## ZnNi9O10 (P-1)
r2SCAN+U and HSE06 results
electronic permittivity: 5.02
ionic permittivity: 7.52
refractive index: 2.24
birefringence: 0.005
reflectance below the gap: 0.147
electronic polarisability: 25.2 Å³ per formula unit

## BaNdInO4 (No. 14)
r²SCAN results
volume: 16.0 Å³ per atom
expt.: volume = 15.78 Å³/atom (293 K, diffraction)

## CsK2Sc(PO4)2 (No. 164)
r²SCAN results
rms displacement along one axis at 0 K (Cs): 0.044 Å
rms displacement along one axis at 0 K (K): 0.061 Å
rms displacement along one axis at 0 K (Sc): 0.041 Å
rms displacement along one axis at 0 K (P): 0.040 Å
rms displacement along one axis at 0 K (O): 0.065 Å

## BaIn2Se4 (I422)
r2SCAN+rVV10 results
highest phonon frequency: 243 cm-1
mean phonon frequency: 123 cm-1
Debye temperature of the mean phonon frequency: 235 K
widest phonon gap: 30 cm-1
zero point energy: 22.8 meV/atom
isochoric specific heat at 298 K: 0.247 J/(g K)